PET-OMat-S (machine-learned potential) run on HfOs (Pm3̄m) (remark: without LO-TO splitting) finished: ω_max(Γ) = 145 1/cm
RPBE run on CoNiGeSi (P2₁) finished: theoretical energy band gap = 0.00 eV
MACE-MPA-0 (machine-learned potential) run on Ni₃Cu₃Sn₂ (Pm), +0.75% strain applied along the [001] axis finished: mean atomic volume = 13.6 Å³/atom
MACE-MPA-0+D3(BJ) (machine-learned potential) run on gamma-HAlO₂ (Cmc2₁) finished: mean atomic volume = 8.0 Å³/atom; vs observed: volume 8.16 Å³/atom (diffraction)
RPBE run on NiAgCu (P3m1) finished: theoretical energy band gap = 0.00 eV
DFT (PBE) run on Li2TaNbS6 (R3), +1% biaxial strain in the (0001) plane (remark: doubtful) finished: average electronic part of the relative permittivity = 14.21, direction-averaged n(0) = 3.770
DFT (PBEsol) run on TaNbMoP₃ (P3m1), (0001) biaxial strain, ε = +1% finished: cell parameter a = 3.294 Å, c-axis lattice parameter = 9.726 Å, D_calc = 8.409 g cm⁻³, average nearest-neighbor distance = 2.489 Å, shortest Ta–neighbor distance in the first coordination shell = 2.516 Å, first-shell Ta bond distance (max.) = 2.521 Å
PET-OMat-S (machine-learned potential) run on TiTaSi₄ (F222), +3% strain applied along the [100] axis finished: E(ε) − E(0) = 11.45 meV per atom, uniaxial stress σ (positive in tension) = 8.128 GPa
DFT (PBE) run on K₃Cl₂Br (P3̄m1), (0001) biaxial strain, ε = +1% finished: harmonic mean of the directional hole effective masses = 1.409 mₑ
SevenNet-l3i5+D3(BJ) (machine-learned potential) run on KLiTaNbO₆ (R3) finished: lowest optical phonon frequency at Γ (imaginary shown as negative) = 124.3 1/cm
DFT (PBE) run on CdSnSi₂O₇ (C2), (001) biaxial strain, ε = -0.75% finished: cell parameter a = 6.804 Å, unit cell dimension b = 8.575 Å, c-axis lattice parameter = 4.747 Å, D_calc = 4.901 g cm⁻³, average nearest-neighbor distance = 1.731 Å, shortest Sn–neighbor distance in the first coordination shell = 2.060 Å
PET-OMat-S (machine-learned potential) run on calcium carbonate (CaCO₃) (Pnma), (001) biaxial strain, ε = -0.8% finished: mean atomic volume = 12.8 Å³/atom; vs observed: unstrained CaCO3 (Pnma): volume 11.35 Å³/atom (diffraction)
r2SCAN meta-GGA run on rock-salt lead selenide (Fm3̄m) finished: mean atomic volume = 29.5 Å³/atom; vs observed: volume 28.45 Å³/atom (120 K, diffraction)
TPSS run on HfNbCN (R3m), +3% uniaxial strain along [1-100], other dimensions held finished: density of electronic states g(E) within roughly 0.2 eV on either side of the Fermi level = 0.347 states/eV per atom, average vF = 6.434 10⁵ m/s
r2SCAN meta-GGA run on K2PtCl4 (P4/mmm) finished: formation energy per atom = -1.58 eV atom⁻¹; vs observed: formation enthalpy -1064 kJ/mol, or -1.575 eV/atom
DFT (PBEsol) run on Cr2AlAs (P21), -1.5% biaxial strain in the (100) plane finished: density of electronic states g(E) within roughly 0.2 eV on either side of the Fermi level = 0.970 states/eV per atom, spin polarisation in the vicinity of the Fermi level = 14.95 %, maximum spin magnetic moment on a single atom = 0.894 μB, E(ε) − E(0) = 6.062 meV per atom, direction-averaged in-plane stress σip (positive for tension) = -4.712 GPa